DFT results

compound, space group, case, theory, remark, result, expt.
PtS₆Sn₂, No. 12, -, vdW-DF-cx, doubtful, harmonic mean of the directional hole effective masses 0.792 m_e, -
21R-CSi, No. 160, +4.5% shear deformation between [11̄00] and [0001], GFN1-xTB (tight binding), -, harmonic mean of the directional hole effective masses 0.907 m_e; strain energy E_s 8.360 meV per atom; τ 5.269 GPa, "unstrained CSi (6H, P63mc): hole mass 1 m_e (single overall value)"
ordered Mg₀.₅Cd₀.₂₅Zn₀.₂₅S, No. 156, -1.2% isotropic strain within the (0001) plane, DFT-LDA, -, harmonic mean of the directional hole effective masses 0.594 m_e, -
CoKO₂, No. 194, -, DFT (PBEsol), -, harmonic mean of the directional hole effective masses 4.977 m_e; Hill shear modulus 84.07 GPa; Young's modulus E in the Hill approximation 211.2 GPa; elastic stiffness coefficient c11 287.1 GPa; elastic stiffness coefficient c12 94.10 GPa, -
MoSe₂, No. 187, at 2 GPa, SOGGA11, -, harmonic mean of the directional hole effective masses 1.100 m_e, "MoSe2 (P63/mmc): hole mass 0.6 m_e (monolayer, 80 K, micro-ARPES)"
B₂S₃, No. 152, -, r2SCAN+rVV10, -, harmonic mean of the directional hole effective masses 2.263 m_e, -
ordered In₀.₅Ga₀.₅BN₂, No. 121, -, DFT (PBEsol), -, harmonic mean of the directional hole effective masses 0.467 m_e; Hill shear modulus 140.0 GPa; Young's modulus E in the Hill approximation 351.3 GPa; elastic stiffness coefficient c11 354.3 GPa; elastic stiffness coefficient c12 169.2 GPa, -
Hg₃I₃Sb, No. 6, -, DFT-LDA, doubtful: the gap is so narrow that the bands may be inverted, harmonic mean of the directional hole effective masses 0.053 m_e, -
AgCd2GaS4, Pmn21, -1.2% uniaxial strain along [001], DFT (r2SCAN), -, "harmonic mean of the directional hole effective masses 0.524 m_e; strain energy E_s 0.877 meV per atom; σ (uniaxial, tension positive) -0.883 GPa", -
LuN₄O₂ScTa₂, No. 42, -, DFT (r2SCAN), -, harmonic mean of the directional hole effective masses 0.422 m_e; median ħω of optical transitions 5.006 eV, -
CSe₂, No. 60, -, r2SCAN+rVV10, -, harmonic mean of the directional hole effective masses 0.809 m_e, -
AuCl₄K, No. 15, -, DFT (r2SCAN), -, harmonic mean of the directional hole effective masses 2.402 m_e, -
C₁₀H₄N₂S₂, No. 2, -1% isotropic strain within the (010) plane, r2SCAN+D3(BJ), doubtful, harmonic mean of the directional hole effective masses 1.796 m_e, -
AgSSeY, No. 4, at 4 GPa, DFT (r2SCAN), -, harmonic mean of the directional hole effective masses 0.519 m_e, -
Cl₃Na, No. 166, uniaxial [11̄00] strain of -1%, hybrid DFT (HSE06), doubtful, harmonic mean of the directional hole effective masses 2.240 m_e, -
F₆PbRe, No. 166, -, DFT (PBEsol), doubtful, harmonic mean of the directional hole effective masses 3.093 m_e, -
AgCuO₄Sc₂, No. 12, at 4.5 GPa, DFT (r2SCAN), -, harmonic mean of the directional hole effective masses 1.286 m_e, -
C₆H₂Cl₂O₄, No. 14, at 3 GPa, PBEsol+D3(BJ), -, harmonic mean of the directional hole effective masses 1.795 m_e, -
Hf₃SSe₅, No. 157, -, vdW-DF2, -, harmonic mean of the directional hole effective masses 0.695 m_e; Hill shear modulus 17.98 GPa; Young's modulus E in the Hill approximation 44.70 GPa; elastic stiffness coefficient c11 105.4 GPa; elastic stiffness coefficient c12 21.37 GPa, -
YNbSe4, I41/a, at 2 GPa, DFT (PBEsol), doubtful: the gap is so narrow that the bands may be inverted, harmonic mean of the directional hole effective masses 0.693 m_e, -
PtS, P42/m, +1.5% shear strain between [100] and [001], DFT (PBEsol), doubtful: the gap is so narrow that the bands may be inverted, harmonic mean of the directional hole effective masses 0.621 m_e, -
ordered Mg₀.₂₅Cd₀.₇₅S₀.₅Te₀.₂₅Se₀.₂₅, No. 6, same cell size and shape as MgZn₃S₂TeSe, DFT-LDA, -, harmonic mean of the directional hole effective masses 0.354 m_e, -
ClH, No. 62, at 6 GPa, TASK, -, harmonic mean of the directional hole effective masses 1.171 m_e, -
ordered Mg₁.₅Zn₁.₅P₂, No. 215, -, DFT-LDA, -, harmonic mean of the directional hole effective masses 0.252 m_e, -